Computed values

| formula | symmetry | case | method | remark | result | experiment |
|---|---|---|---|---|---|---|
| alpha-SnO | - | 2D form, 2-layer slab | optB86b-vdW | - | calculated lowest direct band-gap energy E_dir 2.154 eV | bulk SnO (P4/nmm): smallest direct gap = 2.27 eV |
| ZrGa3 | - | (100) surface slab, film thickness ~10 Å | PBE | - | density of electronic states g(E) within roughly 0.2 eV on either side of the Fermi level 0.596 states/eV per atom | - |
| AgAl | I41/amd | - | PBE | - | unit cell dimension a 4.041 Å; c lattice constant 8.324 Å; calculated density 6.591 g/cm³; average nearest-neighbour interatomic distance 2.857 Å; shortest interatomic distance d_min 2.857 Å | - |
| AgTlSe(010) surface | Pnma | 9.2-Å-thick slab | PBE0@PBE | - | electron affinity χ 3.19 eV | - |
| Ca2AsP5 | Cm | - | PBEsol | - | volume 19.8 Å3/atom | - |
| WC | P63/mmc | (10-10) surface, 5.1 Å film | PBE | - | density of electronic states g(E) within roughly 0.2 eV on either side of the Fermi level 0.745 states/eV per atom | - |
| scrutinyite (PbO2) | - | Vac_Pb[0], simulation box of 24 atoms | PBEsol | - | net μ_spin per cell 4.031 Bohr magnetons; highest spin magnetic moment among all atomic sites 0.599 Bohr magnetons | - |
| LaY2N3 | P-3m1 | S_N (next to 3 La and 3 Y), 1 out of 12 | PBEsol | - | unit cell dimension a 3.547 Å; c lattice constant 8.797 Å; avg. dopant–NN distance (6 neighbors) 2.677 Å; per-atom volume change ΔV/V_0 2.945 % | - |
| MgLu2S4 | I41/amd | Ag substituting for Mg, 1 in 4 | RPBE | doubtful | net μ_spin per cell 0.175 Bohr magnetons; highest spin magnetic moment among all atomic sites 0.029 Bohr magnetons | - |
| TaMoN2(10-10) surface | P-3m1 | 10.0-Å-thick slab | LDA | doubtful: it includes the strain energy of another functional's geometry | specific surface energy 2.43 J/m² | - |
| W4Ge3Si5 | Pm | neutral W vacancy (site 4 of 4), 24-atom cell | PBEsol | - | average outward breathing displacement of the defect's nearest neighbours -0.055 Å; largest displacement of a host atom 0.157 Å | - |
| 3R-MoSe2 | R3m | 2D form, 2-layer slab | r2SCAN+rVV10 | - | calculated lowest direct band-gap energy E_dir 1.587 eV | bulk MoSe2 (P63/mmc): smallest direct gap = 1.54 eV (spectroscopic ellipsometry) |
| CaYAsS(110) surface | P4/mmm | 11.4-Å-thick slab | revPBE | - | valence band maximum below the vacuum level 3.86 eV | - |
| Nb2Mo2Se3S3 | Pm | - | WC | doubtful: it includes the strain energy of another functional's geometry | ΔH_mix relative to NbMoSe3 (P21/m) and NbMoS3 (P21/m) 12.85 meV atom⁻¹ | - |
| YTiSi(100) surface | P4/nmm | 6.1-Å-thick slab | r2SCAN | - | density of electronic states g(E) within roughly 0.2 eV on either side of the Fermi level 0.716 states/eV per atom; spin polarization around the Fermi energy -5.67 %; highest spin magnetic moment among all atomic sites 0.938 Bohr magnetons | - |
| Ag(111) surface | Fm-3m | 7.0-Å-thick slab | PBEsol | - | density of electronic states g(E) within roughly 0.2 eV on either side of the Fermi level 0.301 states/eV per atom | - |
| Pb2Sb3AsO12 | P312 | - | r2SCAN | - | average electron effective mass 0.42 m₀ | - |
| AlB2N2P | Imm2 | (100) surface, 4.0 Å film | PBEsol | - | density of electronic states g(E) within roughly 0.2 eV on either side of the Fermi level 0.229 states/eV per atom | - |
| BaMg2 | - | (10-10) surface slab, thickness ≈ 11 Å, Na substituted for the outermost Mg | PBEsol | - | calculated VBM–CBM gap 0.00 eV | - |
| HfTiGe2Si2 | C2 | (100) surface, 8.8 Å film | PBE | - | specific surface energy 1.47 J/m² | - |
| SiS2 | P21/c | sheet, 2 layers | SCAN | - | electron affinity χ 3.19 eV | - |
| AlAs | - | (110) surface slab, thickness ≈ 14 Å, Sb substituted for the outermost As | PBEsol | - | electron affinity χ 4.53 eV | - |
| LiCrPBr | P3m1 | S_Br, 1 out of 9 | PBEsol | - | substitutional energy 0.10 eV | - |
| Mg2CdZnO4 | P4/mmm | Cl_O (next to 2 Cd and 4 Mg), 1 out of 16 | LDA | - | calculated largest energy gap near the Fermi level 0.206 eV; calculated gap between the highest occupied and lowest unoccupied levels 0.000 eV | - |
| Al3InPAs2Sb | Amm2 | - | LDA | - | density of electronic states g(E) within roughly 0.4 eV on either side of the Fermi level 0.384 states/eV per atom | - |
| AlGa5N6(10-10) surface | P31m | 4.8-Å-thick slab | PBE | - | average nearest-neighbour interatomic distance 1.876 Å; film thickness measured between the outermost atomic centers 3.289 Å; shortest interatomic distance d_min 1.854 Å | - |
| Rb3AuO2 | R-3c | neutral Rb vacancy, 24-atom cell | PBE | doubtful | net μ_spin per cell 0.999 Bohr magnetons | - |
| Zr2Mo2C3Si | P63mc | Al_Si, 25% Al doping | PBE | - | density of electronic states g(E) within roughly 0.4 eV on either side of the Fermi level 0.361 states/eV per atom | - |
| Ti2CSn MAX phase | - | Ga_Sn, 1 out of 8 | PBE | - | unit cell dimension a 3.161 Å; c lattice constant 13.77 Å; avg. dopant–NN distance (12 neighbors) 3.046 Å; per-atom volume change ΔV/V_0 -1.075 % | - |
| Ta2O5 | Cmmm | Ge_Ta, 1-in-12 doping, with +0.8% equibiaxial strain parallel to (001) | PBE | - | calculated largest energy gap near the Fermi level 2.327 eV; calculated gap between the highest occupied and lowest unoccupied levels 0.000 eV | undoped Ta2O5 (phase not stated): band gap = 4.0 eV (approximate) |
| FeCoTi2 | Fm-3m | - | PBE | - | density of electronic states g(E) within roughly 0.4 eV on either side of the Fermi level 0.700 states/eV per atom; spin polarization around the Fermi energy 41.34 %; highest spin magnetic moment among all atomic sites 0.837 Bohr magnetons | - |
| L12 Fe3Ge(111) surface | - | 8.4-Å-thick slab | PBE | - | average nearest-neighbour interatomic distance 2.520 Å; film thickness measured between the outermost atomic centers 6.757 Å; shortest interatomic distance d_min 2.503 Å | - |